Computed values

Experiment gives undoped Sr2SnO4 (Cmce) an optical gap of 4.6 eV (roughly, at an unstated temperature, by optical absorption). When the Cd_Sn defect in Sr2SnO4 (Cmce, orthorhombic) (1-in-4 replacement) is calculated with r²SCAN, the calculated widest gap near the Fermi level is 2.854 eV and the calculated gap between filled and empty levels is 0.157 eV.

When Au4InSb3 (Cm, monoclinic) is calculated with TM, the density of states within about 0.4 eV of the Fermi level is 0.401 states/eV per atom.